First-principles data

Task: estimate the GGA-PBEsol result for an atomically thin sheet of HfSSe.
Answer: valence band maximum below the vacuum level 5.72 eV

Q: What does GGA-PBEsol give for ZrTi7Si8 [Amm2] (-2.4% biaxial strain parallel to (100), zero out-of-plane strain) (remark: doubtful)?
A: The elastic strain energy is 16.76 meV/atom.

Q: What does GGA-PBE give for copper indium telluride [P3m1]?
A: The nearest-neighbor distance averaged over all atoms is 2.668 Å, the cell length a is 4.422 Å, the c is 7.337 Å and the average distance from the Te site to its 4 nearest neighbors is 2.746 Å.

Q: What does GGA-PBE give for W3MoO12 [Pmm2]?
A: The cell length a is 5.348 Å, the lattice parameter b is 10.70 Å, the c is 4.020 Å, the density is 6.059 g/cc and the nearest-neighbor distance averaged over all atoms is 1.831 Å.

Task: estimate the GGA-PBEsol result for VNbSi2 [Pmmm] (in the unit cell of ZrNbSi2).
Answer: density of states within about 0.2 eV of the Fermi energy 0.769 states/eV per atom and Fermi velocity averaged over the Fermi surface 4.629 10⁵ m/s

Q: What does r²SCAN give for SrNiGeO4 [Pnma]?
A: The calculated E_CBM − E_VBM over the mesh k-points only (may exceed the true Eg, taken as 0 if below 0.1 eV) is 2.59 eV.

Task: estimate the GGA-PBEsol result for Sr2ZrNbO6 [P4/mmm].
Answer: volume 13.5 A^3/atom

Q: What does DFT-LDA give for lanthanum orthoferrite [Imma] (under 3 GPa pressure)?
A: The density of states within about 0.2 eV of the Fermi energy is 0.463 states/eV per atom, the spin polarisation near the Fermi level is -66.17 % and the largest atomic spin magnetic moment is 2.802 Bohr magnetons.
Experiment gives LaFeO3 (orthorhombic perovskite, Pnma) at ambient pressure an ordered moment of 4.6 μB (for Fe).

Q: What does rev-vdW-DF2 give for cubic tungstic oxide (+2% uniaxial strain parallel to [001])?
A: The elastic strain energy is 10.04 meV/atom and the uniaxial stress σ (positive in tension) is 11.31 GPa.

Q: What does AM05 give for GaAl3N4 [C2/m]?
A: The effective mass of electrons is 0.38 m_e.

Q: What does GGA-PBE give for In2Al2PSb3 [R3m]?
A: The calculated Eg is 0.00 eV.

Q: What does GGA-PBEsol give for Nb3Mo3CuAl [R3]?
A: The cell length a is 7.069 Å, the c is 8.631 Å, the density is 8.763 g/cc, the nearest-neighbor distance averaged over all atoms is 2.554 Å, the minimum first-shell distance around Mo is 2.485 Å and the maximum distance from Mo to its first-shell neighbors is 3.106 Å.

Task: estimate the r2SCAN+rVV10 result for In2SbCl [P-6m2].
Answer: density of states within about 0.2 eV of the Fermi energy 0.300 states/eV per atom

Task: estimate the PET-MAD-S 1.6 (machine-learned potential) result for SnSi5 [I-4m2] (in the unit cell of GeSi5).
Answer: lowest q = 0 optical phonon frequency ν_opt (minus sign if imaginary) 83.02 1/cm

Task: estimate the GGA-PBE result for NbZr2CN2 [I4mm].
Answer: c-axis resistivity scaling figure of merit (ρ0λ) 22.76 10⁻¹⁶ Ω m²

Q: What does GGA-PBEsol give for sodium ferrite [P41212] (starting from the P41212 structure) (remark: not the ground state)?
A: The largest atomic spin magnetic moment is 3.585 Bohr magnetons.
When NaFeO2 (β, Pna21) is measured, the ordered moment is 4.2 μB (for Fe, 290 K).

Q: What does GGA-PBE give for MnAu2 [I4/mmm] (+3% biaxial strain parallel to (001), zero out-of-plane strain)?
A: The net spin moment is 1.37 μB/atom.
Experiment gives unstrained MnAu2 (I4/mmm) a saturation moment per atom of 1.16 μB (in a saturating field, field-induced ferromagnetic state, above 20 kOe).

Task: estimate the GGA-PBE result for HgSiNP [P3m1] (-1.5% uniaxial strain parallel to [11-20]).
Answer: average lateral strain 0.354 %

Q: What does DFT-LDA give for platinum(IV) sulfide [P-3m1] ((0001) biaxial strain, ε = -1.6%) (remark: without LO-TO splitting)?
A: The maximum zone-center phonon frequency (no LO-TO splitting) is 342 1/cm.
As measured, PtS2 (P-3m1) has a highest zone-centre phonon of 343 cm⁻¹ (film, Raman).

Q: What does r²SCAN give for BaCaTi2O6 [P4/mmm] (-1% uniaxial strain along [110])?
A: The calculated Eg is 2.23 eV.

Q: What does GLLB-SC give for low kalsilite (KAlSiO4)?
A: The calculated Eg is 8.64 eV.

Task: estimate the PW91 result for PdAu [R-3m] ((0001) biaxial strain, ε = +0.5%).
Answer: density of states within about 0.2 eV of the Fermi energy 0.628 states/eV per atom and Fermi velocity averaged over the Fermi surface 5.204 10⁵ m/s

Task: estimate the GGA-PBEsol result for SnSiO4 [P21] (+3.6% strain along [100], no Poisson relaxation).
Answer: reciprocal of the direction-averaged inverse hole effective mass 4.518 m_e, elastic strain energy 1.246 meV/atom and uniaxial stress σ (positive in tension) 1.190 GPa

Q: What does WC give for HgAuAlO4 [R3m]?
A: The density of states within about 0.2 eV of the Fermi energy is 0.312 states/eV per atom.

Q: What does MACE-MPA-0 (machine-learned potential) give for Bi3AlO6 [Imm2]?
A: The formation energy per atom is -1.68 eV per atom.

Task: estimate the PBE+U result for Cr2AuO4 [Fd-3m].
Answer: calculated E_CBM − E_VBM over the mesh k-points only (may exceed the true Eg, taken as 0 if below 0.1 eV) 0.00 eV

Task: estimate the PBE0@PBE result for MgZn2O3 [Cmc21] (-3% uniaxial strain parallel to [010]).
Answer: calculated Eg 4.04 eV
Experiment gives MgZn2O3 (alloy, P63mc) a band gap of 3.99 eV (film, optical transmission).

Task: estimate the GGA-PBEsol result for LaMn3Si2 [P6/mmm] (ISPIN = 1).
Answer: volume 14.5 A^3/atom

Q: What does GGA-PBEsol give for PtPdSi2 [Pmc21] ((001) biaxial strain, ε = +1%)?
A: The density of states within about 0.2 eV of the Fermi energy is 0.244 states/eV per atom, the elastic strain energy is 2.619 meV/atom and the average in-plane stress (σxx + σyy)/2 (tensile > 0) is 2.960 GPa.

Q: What does SevenNet-l3i5 (machine-learned potential) give for In2GaAlO6 [R3]?
A: The volume is 11.2 A^3/atom.

Q: What does r²SCAN give for an atomically thin sheet of manganese dibromide?
A: The net spin moment is 1.67 μB/atom.

Q: What does DFT-LDA give for HfGe2TiO8 [Pmm2]?
A: The calculated minimum direct band gap is 1.972 eV.